Computed values

GdPd (Cmcm) by rev-vdW-DF2 (remark: in its own antiferromagnetic order) => magnetic moment per atom 0.00 Bohr magnetons per atom
C15 TmPt2 by AM05 (remark: 4f moments left out) => magnetic moment per atom 0.00 Bohr magnetons per atom
L21 Ru2VSi by r²SCAN+D3 (remark: in its own antiferromagnetic order) => magnetic moment per atom 0.00 Bohr magnetons per atom
Zr2Co (I4/mcm) by HSEsol (remark: in its own antiferromagnetic order) => magnetic moment per atom 0.00 Bohr magnetons per atom
K2EuGeSe5 (P21/c) by B3LYP => magnetic moment per atom 0.78 Bohr magnetons per atom
infinite-layer LaNiO2 by r2SCAN meta-GGA (remark: in its own antiferromagnetic order) => magnetic moment per atom 0.00 Bohr magnetons per atom
distorted rutile molybdenum dioxide by revPBE+D3 => magnetic moment per atom 0.00 Bohr magnetons per atom
iron(II) bromide (FeBr2) (P-3m1) by BEEF-vdW (remark: in its own antiferromagnetic order) => magnetic moment per atom 0.00 Bohr magnetons per atom [observed: saturation moment per atom = 1.416 μB (in a saturating field, 4.2 K, magnetization above the metamagnetic transition at 3.15 T)]
hcp gadolinium by LAK => magnetic moment per atom 7.93 Bohr magnetons per atom [observed: saturation moment per atom = 7.55 μB (literature value for single crystal)]
rutile iron(II) fluoride by vdW-DF-cx (remark: in its own antiferromagnetic order) => magnetic moment per atom 0.00 Bohr magnetons per atom [observed: FeF2 (amorphous): saturation moment per atom = 1.3 μB (film, approximate; saturated at high field, below 21 K, magnetization)]
L21 Ru2MnGe by revPBE (remark: in its own antiferromagnetic order) => magnetic moment per atom 0.00 Bohr magnetons per atom
Ni3TeO6 (R3) by BLYP => magnetic moment per atom 0.20 Bohr magnetons per atom
VCo3 (P63/mmc) by r²SCAN+rVV10 => magnetic moment per atom 0.47 Bohr magnetons per atom
LiCrGe2O6 (P21/c) by HSE06 hybrid DFT => magnetic moment per atom 0.30 Bohr magnetons per atom
BaY2CuO5 (Pnma) by DFT (PBEsol) (remark: in its own antiferromagnetic order) => magnetic moment per atom 0.00 Bohr magnetons per atom
α-ferric oxide by optB88-vdW (remark: in its own antiferromagnetic order) => magnetic moment per atom 0.00 Bohr magnetons per atom [observed: saturation moment per atom = 0.002 μB (α (hematite), in a saturating field, along perpendicular to [111], weak ferromagnetic moment of canted antiferromagnet)]